We ran optB88-vdW on a (001)-oriented surface of η-AuSn4 in Ccce (13.1 Å film) and found that its calculated electronic band gap is 0.00 eV.
We ran GGA-PBEsol on the (11-20) surface of MoGeC2 in P3m1 (4.8 Å film) and found that its calculated electronic band gap is 0.00 eV.
We ran HSE06@PBE on Al12P10SbAs in Amm2 and found that its calculated electronic band gap is 1.59 eV.
We ran GGA-PBE on the (001) surface of GaSb in Pa-3 (3.8 Å film) and found that its calculated electronic band gap is 1.31 eV. In the lab, bulk GaSb (sphalerite, F-43m) shows a band gap of 0.7 eV.
When zinc blende AlP is calculated with GGA-PBE, the calculated electronic band gap is 1.63 eV. In the lab, it shows a band gap of 2.42 eV (zincblende, 300 K, indirect).
When a 2D sheet of WTeS in C2/m (2 layers) is calculated with HSE06@PBE, the calculated electronic band gap is 1.41 eV.
We ran GLLB-SC on a (11-20)-oriented surface of Ba2OS in R-3m (6.2 Å film) and found that its calculated electronic band gap is 4.76 eV.
We ran rSCAN on a 2D sheet of Ge2P2Te in P-3m1 (2 layers) and found that its calculated electronic band gap is 0.00 eV.
When a (110)-oriented surface of orthorhombic tridymite (SiO2) in C2221 (4.4 Å film) is calculated with HSE06@PBE, the calculated electronic band gap is 7.24 eV. As measured, bulk SiO2 (quartz, P3121) has a band gap of 9.0 eV (approximate).
When the (11-20) surface of CdZnO2 in R3m (5.1 Å film) is calculated with HSE, the calculated electronic band gap is 2.36 eV.
When Li4TaNb3O12 in R3 is calculated with HSE, the calculated electronic band gap is 4.93 eV. Measurements on LiNb0.75Ta0.25O3 (alloy, R3c) find a band gap of 4.1 eV (diffuse reflectance).
When γ-Ge3N4 in Fd-3m is calculated with TPSS, the calculated electronic band gap is 1.89 eV.
We ran r²SCAN on GeSnSi4N8 in Pm and found that its calculated electronic band gap is 3.26 eV.
We ran GLLB-SC on a (010)-oriented surface of Sr2PdO3 in Immm (7.9 Å film) and found that its calculated electronic band gap is 1.02 eV.
When a 2D sheet of ZrTi3Te4P2 is calculated with GGA-PBE, the calculated electronic band gap is 0.00 eV.
When a (10-10)-oriented surface of layered hexagonal AlN (8.6 Å film) is calculated with WC, the calculated electronic band gap is 1.77 eV. In experiments on bulk AlN (adamantine, P63mc), the band gap is 6.2 eV (300 K).